Calculated properties

* Zn2Al2Se5 [Cmc21, no. 36], arsenic on the selenium site: the study of a defect (r²SCAN, against HSE06's band edges, with one trapped carrier's self-interaction removed) defect's formation energy in mid-gap, under the growth that favours it 0.23 eV
* LiBaAlTe3 [Cmcm, no. 63], hydrogen interstitial defect: r²SCAN, against HSE06's band edges defect's donor level, below the conduction-band bottom 0.77 eV, defect's acceptor level, above the valence-band top 0.90 eV, defect's deepest level, from the nearer band edge 0.77 eV
* CaSm2NiO6 [P21/c, no. 14]: DFT (r2SCAN) formation energy -2.80 eV/atom
* rutile TiO2 [P42/mnm, no. 136]: DFT (PBEsol) volume 10.3 Å³/atom; vs lab value: volume = 10.39 Å³/atom (diffraction)
* Ni3Ta7O19 [P63/m, no. 176]: DFT (r2SCAN) volume 11.7 Å³/atom
* Mg3Sc5N7 [R3m, no. 160], (01-12) slab: DFT (r2SCAN) surface energy 1.14 J/m2
* monoclinic Cu2GeS3: r²SCAN+rVV10 volume 18.1 Å³/atom
* Rb2NaYH6 [Fm-3m, no. 225], (331) slab: DFT (r2SCAN) surface energy 0.38 J/m2
* ReN2H [P63mc, no. 186], (10-14) slab: r²SCAN+rVV10 surface energy 2.23 J/m2
* CaZn2P2 [P-3m1, no. 164]: DFT (r2SCAN) volume 19.0 Å³/atom; vs lab value: volume = 19.31 Å³/atom (diffraction)
* C-type Sm2O3, (111) slab: DFT (PBEsol) surface energy 0.93 J/m2
* Ba2CuInO3Te [P4/nmm, no. 129]: r²SCAN+rVV10 net magnetic moment 0.00 μB/atom